Simulation summary

tetragonal Ba1 Cu2 Ge1 P3 in P4_2/mmc, no. 131 was studied in r2SCAN, where its cell volume per atom equals 20 Å^3/atom. Within PBE, Ca5Pd2N6 in I4/mmm is found to have a cell volume per atom of 15 Å^3/atom. tetragonal Na2 O4 Pb1 Ti1 in P4/nmm, no. 129 was studied in r2SCAN, where its cell volume per atom equals 16 Å^3/atom. orthorhombic Ag2CrO4 was studied in r2SCAN, where its cell volume per atom equals 14 Å^3/atom. As measured, it has a volume of 13.99 Å³/atom (diffraction). Within r2SCAN+rVV10, hexagonal Br3 Rb1 Ti1 in P6_3/mmc, no. 194 is found to have a cell volume per atom of 30 Å^3/atom. Sr2ThAs2Te in P-3m1 was studied in r2SCAN+rVV10, where its cell volume per atom equals 32 Å^3/atom. Within r2SCANh, rhombohedral ordered BaHf0.25Ti0.75O3 in R-3m, no. 166 is found to have a cell volume per atom of 14 Å^3/atom. KTaF6 in Fm-3m was studied in r2SCAN, where its cell volume per atom equals 24 Å^3/atom. Within r2SCAN, Th3Au4 in R-3 is found to have a cell volume per atom of 25 Å^3/atom. tetragonal ordered Li2Ge0.5Si0.5VO5 in P-4m2, no. 115 was studied in r2SCAN+U, where its cell volume per atom equals 10 Å^3/atom. Within r2SCAN, Ba2BeP2 in Ibam is found to have a cell volume per atom of 27 Å^3/atom. half-Heusler ScNiBi was studied in PBE, where its cell volume per atom equals 20 Å^3/atom. TmIrPd8 in P4/m was studied in r2SCAN, where its cell volume per atom equals 16 Å^3/atom. Within r2SCAN+rVV10, monoclinic K3 N3 Os1 in C2/c, no. 15 is found to have a cell volume per atom of 25 Å^3/atom. Within PBE, tetragonal Co1 F3 K1 in P4/mmm, no. 123 is found to have a cell volume per atom of 14 Å^3/atom. Experimentally, Co1 F3 K1 (Pm-3m) has a volume of 13.49 Å³/atom (diffraction). Within r2SCAN, NaSr2OsTc2O9 in P-3 is found to have a cell volume per atom of 12 Å^3/atom. Within r2SCAN, orthorhombic Be1 La2 Mg1 O5 in Imma, no. 74 is found to have a cell volume per atom of 12 Å^3/atom. Within HSE06, trigonal F6 Li2 Pb1 in P-31m, no. 162 is found to have a cell volume per atom of 11 Å^3/atom. Within r2SCAN, tetragonal Co1 H2 Ni1 in P4/mmm, no. 123 is found to have a cell volume per atom of 6 Å^3/atom. Within r2SCAN+rVV10, KVMoO6 in P-1 is found to have a cell volume per atom of 14 Å^3/atom. Within r2SCAN+rVV10, cubic Cs2 Te1 in Fm-3m, no. 225 is found to have a cell volume per atom of 58 Å^3/atom. triclinic Cs4 K2 Ni2 O7 in P-1, no. 2 was studied in r2SCAN+rVV10, where its cell volume per atom equals 20 Å^3/atom. trigonal Ba1 O6 Te1 Ti1 in P312, no. 149 was studied in r2SCAN, where its cell volume per atom equals 15 Å^3/atom. GdAg4In2 in I4/mmm was studied in r2SCAN, where its cell volume per atom equals 21 Å^3/atom.